Crystal & Symmetry & System & Theory & Remark & Result & experiment \\
\hline
K2LiAg3V2O8 & P-4 & -1% biaxial strain in the (001) plane & HSE06 & - & computed smallest direct gap 3.251 eV & - \\
In$_3$AgAu$_2$Y$_2$Ca & Cm, No. 8 & - & LDA & - & computed energy gap 0.00 eV & - \\
AlGa$_3$As$_4$ & P3m1, No. 156 & - & LDA & - & atomic volume 22.2 A^3/atom & - \\
Sc4SiGeS2 & P2/m & - & PBEsol & - & atomic volume 18.5 A^3/atom & - \\
RhBaO$_6$I & P312, No. 149 & at p = 5 GPa & HSE06 & doubtful: two programs disagree under PBEsol & computed energy gap 3.85 eV & - \\
HfTiO$_4$ (hafnium titanate) & P$\bar{4}$2$_1$m, No. 113 & - & PBEsol & - & hole effective mass m$_h$* harmonically averaged over directions 2.329 m0 & - \\
Al$_3$InAs$_2$P$_2$ & P3m1, No. 156 & - & r2SCAN & - & average electron effective mass 0.38 m0 & - \\
GaEu$_3$P$_3$ & Cmce, No. 64 & - & PBE+U & - & lattice parameter along the a axis 18.65 Å; cell length b 6.363 Å; unit-cell parameter c 12.33 Å & a = 18.543, b = 6.335, c = 12.276 Å (diffraction, on the paper's own axes) \\
AgAuS$_4$ & P2/c, No. 13 & - & B1WC & - & computed energy gap 1.32 eV & - \\
IrTe6Br3 & R-3c & -0.75% uniaxial strain along [0001] & r2SCAN+rVV10 & - & hole effective mass m$_h$* harmonically averaged over directions 0.706 m0; strain energy per atom 0.332 meV per atom; uniaxial stress (+ tensile, − compressive) -0.433 GPa & - \\
Sc$_2$Ca$_3$O$_6$ & I4/mmm, No. 139 & - & LDA & - & computed smallest direct gap 2.800 eV & - \\
MoMnBa$_2$O$_6$ & Fm$\bar{3}$m, No. 225 & - & MS0 & doubtful & largest single-site spin moment (m$_{max}$) 2.241 μ_B & ordered moment 3.87 μB (for Mn, 1.5 K, neutron powder diffraction) \\
Co$_4$Pd$_4$Fe & C2/m, No. 12 & - & PBEsol & - & net spin moment 1.30 Bohr magnetons per atom & - \\
Ga$_4$Zr$_3$ & Immm, No. 71 & biaxially strained by -0.5% in the (001) plane & r2SCAN & - & near-Fermi-level density of states (DOS, window half-width ≈ 0.2 eV) 0.411 states/eV per atom; strain energy per atom 0.863 meV per atom; mean in-plane stress (negative in compression) -1.358 GPa & - \\
ZnTlSbBr$_6$ & P312, No. 149 & at the lattice parameters of TlCdSbBr$_6$ & DD-r2SCANH & - & computed smallest direct gap 4.011 eV & - \\
trigonal potassium germanium fluoride & - & - & vdW-DF-cx & - & atomic volume 14.6 A^3/atom & volume 14.13 Å³/atom (diffraction) \\